Computed values

formula  symmetry  system  method  remark  result  measured
In4Ga2Se5S  P3m1  -  HSE06+D3  doubtful: the cell may not be fully relaxed  c 25.19 Å  -
tetragonal ordered Zn0.8Hg0.2O  No. 87  -  DFT-PBEsol  doubtful  c 4.347 Å  -
Pb3Cd2Se5  R-3m  +1% uniaxial strain along [11-20]  DFT-HSE06  -  c 51.63 Å; volumetric mass density 7.716 g cm⁻³; average nearest-neighbor distance 2.956 Å; shortest Se–neighbor distance in the first coordination shell 2.858 Å; largest Se–ligand distance in the first coordination shell 3.061 Å; mean ε_trans -0.320 %  -
triclinic C10H12P2O4  No. 2  under an applied pressure of 2 GPa  r²SCAN+D3(BJ)  doubtful  c 8.783 Å  -
rhombohedral InGa3BP5  No. 160  (11-20) plane strained biaxially by -2.25%  DFT-HSE06  -  c 45.98 Å; shortest P–neighbor distance in the first coordination shell 1.933 Å; largest P–ligand distance in the first coordination shell 2.485 Å  -
rhombohedral graphite (C)  R-3m  +1.5% uniaxial strain along [11-20]  r²SCAN+rVV10  -  c 10.04 Å; volumetric mass density 2.251 g cm⁻³; average nearest-neighbor distance 1.418 Å; shortest C–neighbor distance in the first coordination shell 1.418 Å; largest C–ligand distance in the first coordination shell 1.432 Å; mean ε_trans -0.052 %  unstrained C (phase not stated): density 3.51 g/cm³; unstrained C (β-graphite (rhombohedral, 3R), R-3m): a = 2.456, c = 10.044 Å
tetragonal Ca2Co2O5  No. 123  -  DFT-r2SCAN  not the ground state; doubtful  c 7.345 Å  -
triclinic C32H34N2O2S2  No. 2  -  r²SCAN+D3(BJ)  doubtful: two programs disagree under rVV10  c 15.84 Å  a = 5.055, b = 8.317, c = 16.473 Å (single crystal, 173 K, single-crystal X-ray diffraction, on the paper's own axes)